Compound	Symmetry	Functional	Formation energy [eV per atom]	expt.
fluorite-type CoSi2	-	RPBE	-0.42	formation enthalpy -23.6 kcal/mol (CaF2 type, 298 K)
AlH3	R-3c	PET-OMat (a learned potential that was trained on PBE), at its own relaxed structure and not DFT's	0.00	formation enthalpy -0.0295 eV per atom (by calorimetry)
NdIr2	Fd-3m	r2SCAN0	-0.88	formation enthalpy -202.8 kJ/mol (powder, direct synthesis calorimetry)
monoclinic GeP	-	PET-MAD (a learned potential that was trained on r2SCAN), at its own relaxed structure and not DFT's	-0.02	formation enthalpy -21 kJ/mol, or -0.109 eV/atom (298.15 K)
HgBa2S5	Pnma, No. 62	optB88-vdW	-1.29	-
K2CrO4	Pnma	HSEsol	-1.91	formation enthalpy -1382.8 kJ/mol (298 K)
skutterudite RhAs3	-	AM05	-0.46	-
InNbO4	P2/c	DFT (LDA)	-2.57	-